Computed values

According to DFT (r2SCAN), Fe3Pd8 (I4/mmm) has a largest local moment of 3.36 μB, a spontaneous magnetization of 0.90 T, an abs((N_↑ − N_↓)/(N_↑ + N_↓)) at E_F of 53 % and an energy gain of the FM state over the most stable alternative spin configuration of 4 meV per magnetic atom. Experiment gives LiFePO4 (Pnma) an ordered moment of 3.93 μB (olivine, single crystal, for Fe, 10 K, single-crystal neutron diffraction) and a saturation moment per atom of 0.6286 μB (orthorhombic olivine, single crystal, in a saturating field, 5 K, pulsed-field magnetization). According to r²SCAN+rVV10, α-lithium iron(II) phosphate has a largest local moment of 3.38 μB, a spontaneous magnetization of 0.00 T and an energy gain of the FM state over the most stable alternative spin configuration of -22 meV per magnetic atom. At the r²SCANh level, CaCo4O8 (C2/m) shows a largest local moment of 0.92 μB, a spontaneous magnetization of 0.00 T and an energy gain of the FM state over the most stable alternative spin configuration of -26 meV per magnetic atom. According to r²SCAN+U, triclinic potassium gadolinium double molybdate (remark: the magnetic order is undecided) has a largest local moment of 6.87 μB, a spontaneous magnetization of 0.00 T and an energy gain of the FM state over the most stable alternative spin configuration of 0.0 meV per magnetic atom. As measured, Mn2Sb (P4/nmm) has an ordered moment of 3.87 μB (Cu2Sb type, for Mn, site M(II)) and a saturation magnetisation of 0.29 T (tetragonal Fe2As type, 298 K). At the DFT (r2SCAN) level, tetragonal dimanganese antimonide (remark: the magnetic order is undecided) shows a largest local moment of 4.25 μB, a spontaneous magnetization of 0.18 T, an abs((N_↑ − N_↓)/(N_↑ + N_↓)) at E_F of 49 % and an energy gain of the FM state over the most stable alternative spin configuration of -71 meV per magnetic atom. At the r²SCAN+rVV10 level, LaCoSi (P4/nmm) (remark: the magnetic order is undecided) shows a largest local moment of 0.83 μB, a spontaneous magnetization of 0.00 T, an abs((N_↑ − N_↓)/(N_↑ + N_↓)) at E_F of 0.00 % and an energy gain of the FM state over the most stable alternative spin configuration of -3 meV per magnetic atom. According to DFT (r2SCAN), MnAs2O6 (P-31m) has a largest local moment of 4.30 μB, a spontaneous magnetization of 0.00 T and an energy gain of the FM state over the most stable alternative spin configuration of -8 meV per magnetic atom. According to DFT (r2SCAN), HfCo3Si2 (Pmmn) (remark: the magnetic order is undecided) has a largest local moment of 0.97 μB, a spontaneous magnetization of 0.00 T, an abs((N_↑ − N_↓)/(N_↑ + N_↓)) at E_F of 0.00 % and an energy gain of the FM state over the most stable alternative spin configuration of -1 meV per magnetic atom.